compound; space group; system; method; remark; result; experiment
magnesium selenate (MgSeO4); I-4, no. 82; -1.5% biaxial strain in the (001) plane; r2SCAN meta-GGA; without LO-TO splitting; top zone-centre optical mode 914 cm⁻¹; -
I1 Se2; C2/m, no. 12; -; HSE06+D3(BJ); -; formation energy -0.1 eV atom⁻¹; -
NaGeCl3; R3c; -; DFT (PBEsol); doubtful; electron effective mass 0.81 m_e; -
Ca2 Cl1 In1 O3; P4/nmm, no. 129; -; r²SCAN+D3(BJ); -; computed minimum direct band gap 4.011 eV; -
YIr2Sn; I4/mmm; -; DFT (PBEsol); -; Debye temperature derived from elastic moduli 300.2 K; -
ordered Hf0.5Ti0.5Se0.75S1.25; P1, no. 1; -; DFT-LDA; doubtful: it includes the strain energy of another functional's geometry; formation energy -1.6 eV atom⁻¹; -
Be1 Hg1 S2; Cm, no. 8; -; HSE06 hybrid DFT; without LO-TO splitting; top zone-centre optical mode 555 cm⁻¹; -
Al2 Ba1 O6 Zr1; P-3m1, no. 164; -; DFT (PBEsol); -; formation energy -2.9 eV atom⁻¹; -
Mo1 Ni1; P4/mmm, no. 123; -; DFT (PBEsol); -; V/N 13 A^3/atom; -
ordered AgAlS0.5Se1.5; C2, no. 5; +3.6% uniaxial strain along [100]; OFR2; -; "strain energy 4.011 meV/atom; σ (uniaxial, tension positive) 1.647 GPa"; -
B1 Cs1 N2 Na2; I4/mmm, no. 139; -; r2SCAN meta-GGA; doubtful; directional harmonic mean hole mass ⟨1/mh*⟩⁻¹ 2.844 m_e; -
Rh3 V1; R-3m, no. 166; -; DFT (PBEsol); -; V/N 13 A^3/atom; Rh3 V1 (Pm-3m): volume 13.55 Å³/atom (diffraction)